First-principles data

Within rSCAN, tetragonal Hf1 O6 Pb2 Ti1 [P4mm, no. 99] (remark: doubtful) is found to have an electron band mass of 1.02 m₀.
orthorhombic Ca1 Cu1 O3 Pb1 [Imm2, no. 44] (at 2.5 GPa) was studied in PBEsol, where its electronic DOS in a window of about ±0.2 eV centered on the Fermi energy equals 0.145 states/eV per atom.
trigonal Al2 In1 N6 Sc3 [P3m1, no. 156] (at 6 GPa) was studied in HSEsol, where its theoretical E_g^dir equals 2.439 eV.
Within PBE, orthorhombic Hf3 Si4 Zr1 [Pmm2, no. 25] is found to have a cell volume per atom of 17.9 A^3/atom.
cubic C1 Ni3 Zn1 [Pm-3m, no. 221] was studied in r2SCAN+rVV10, where its theoretical bandgap equals 0.00 eV.
nickeline (NiAs) [P63/mmc] (-1% biaxial strain in the (10-10) plane) was studied in r²SCAN, where its cell volume per atom equals 13.9 A^3/atom. In experiments on unstrained NiAs (P63/mmc), the volume is 14.07 Å³/atom (diffraction).
tetragonal Au1 Hf2 [I4/mmm, no. 139] ((001) biaxial strain, ε = -0.75%) was studied in PET-MAD-S 1.6 (machine-learned potential), where its lowest q = 0 optical phonon frequency ν_opt (minus sign if imaginary) equals 83.88 cm⁻¹.
A nanosheet of In1 Sb1 Se2 Te1 was studied in MACE-MPA-0+D3(BJ) (machine-learned potential), where its average in-plane Young's modulus of the sheet equals 39.18 N/m.
Within PBEsol, monoclinic Ba1 Hg2 Se7 Si2 [Pc, no. 7] is found to have a formation energy from the elements of -0.57 eV atom⁻¹.
Within r²SCAN, InGaNAs [R3m] (-2% uniaxial strain along [0001]) is found to have an electronic DOS in a window of about ±0.2 eV centered on the Fermi energy of 0.070 states/eV per atom.
monoclinic As3 Ga1 In4 Sb2 [Cm, no. 8] ((010) biaxial strain, ε = -0.8%) was studied in PET-OMAD-S+D3(BJ) (machine-learned potential), where its strain energy per atom equals 1.090 meV atom⁻¹ and its ⟨σ_∥⟩ (tension positive) equals -0.777 GPa.
Within PET-MAD-S 1.6 (machine-learned potential), rhombohedral I2 K1 Na1 [R-3m, no. 166] ((0001) biaxial strain, ε = -3%) is found to have a strain energy per atom of 5.118 meV atom⁻¹ and a ⟨σ_∥⟩ (tension positive) of -0.713 GPa.